With SevenNet-l3i5+D3(BJ) (machine-learned potential), we obtain for cubic Na6CdBr8 [Fm-3m, no. 225] a formation enthalpy of -1.65 eV per atom.

Calculations on a neutral V_Ge center in orthorhombic GeSiO4 [Cmmm, no. 65] (relative to the pure elements, supercell of 24 atoms) with WC (remark: doubtful: it includes the strain energy of another functional's geometry) yield an E_f of 10.17 eV.

Calculations on the (100) surface of PbSiO4 [Pmn21] (6.0 Å film) with PBE yield an ionisation energy of 7.38 eV.

With MACE-MPA-0 (machine-learned potential), we obtain for a Ge_As center (site 1 of 2) in rhombohedral Ga2PAs [R3m, no. 160] (substituted fraction x = 1/8) an energy of substitution of 0.91 eV.

Calculations on the (11-20) surface of InGaN2 [P3m1] (5.0 Å film) with RPBE yield a CBM depth below vacuum of 4.21 eV.

With PBE+D3(BJ), we obtain for a free-standing 2D crystal of monoclinic Sn2S3Se [Cm, no. 8] (1-layer) a cleaving energy of 0.33 J m-2.

Measurements on HInO2 (Pmn21) find a = 3.27, b = 4.56, c = 5.26 Å (diffraction, on the paper's own axes) and a density of 6.25 g/cm³ (X-ray density). Calculations on orthorhombic HInO2 [Pmn21, no. 31] with PBE yield an a-axis lattice constant of 3.336 Å, a b-axis length of 4.651 Å, a c lattice constant of 5.373 Å, a D_calc of 5.889 g/cm3, a mean nearest-neighbour distance of 1.447 Å and a smallest interatomic separation of 1.032 Å.

Calculations on a free-standing 2D crystal of magnesium iodide (MgI2) with TPSS yield a CBM depth below vacuum of 2.63 eV.